Simulation summary

Task: estimate the MS-PBEl result for monoclinic AuAg2Na3F6 (#12) (+0.8% biaxial strain in the (001) plane).
Answer: E_strained − E_unstrained 0.043 meV per atom and average in-plane stress (σ_xx + σ_yy)/2 (tensile > 0) 0.319 GPa

Q: What does AM05 give for Zn4SnSiO8 (I-4)?
A: The ΔH_f is -1.65 eV atom⁻¹.

Q: What does PBEsol give for rhombohedral CsSbBr6 (#148)?
A: The ΔH_f is -0.94 eV atom⁻¹.

Task: estimate the PBEsol result for hexagonal ZnS (#186) (+1% biaxial strain in the (0001) plane).
Answer: V/N 19.5 A^3/atom
Measurements on unstrained ZnS (16-layer polytype, P63mc) find a volume of 19.78 Å³/atom (diffraction).

Task: estimate the r2SCAN+SOC result for tetragonal Al2NiTi (#123).
Answer: computed electronic band gap 0.00 eV

Task: estimate the optB88-vdW result for tetragonal SnPtPd2 (#123).
Answer: electronic density of states near the Fermi level (within about 0.4 eV) 0.358 states/eV per atom and mixing energy relative to Pt3Sn and Pd3Sn in the Pm-3m structure -15.16 meV per atom

Task: estimate the vdW-DF3-opt1 result for SnP (Cm).
Answer: electronic density of states near the Fermi level (within about 0.4 eV) 0.128 states/eV per atom

Task: estimate the PBEsol result for tetragonal LiAu3 (#123) (remark: without LO-TO splitting).
Answer: highest optical phonon frequency at Γ 392 1/cm